Crystal & Space group & Method & Energy of formation [eV/atom] & expt. \\
\hline
InSmBa₂Se₅ & Cmc2₁ & BEEF-vdW & -1.68 & - \\
bismuth orthoniobate & Pnna & r2SCANh & -2.30 & - \\
corundum-type Mg4Ta2O9 & P-3c1 & r2SCANh & -3.11 & - \\
Mo₃Zn₂O₈ & P6₃mc & r2SCAN0 & -1.99 & - \\
Zr5Pb3 & P63/mcm & revTPSS & -0.35 & formation enthalpy = -404 kJ/mol (give or take 0.032, by direct synthesis calorimetry) \\
Al₂Li₃ & R3̄m & SCAN & -0.20 & - \\
α-BIBO & C2 & r2SCANh & -2.31 & - \\
InHfPd₂ & Fm3̄m & PBEsol & -0.72 & - \\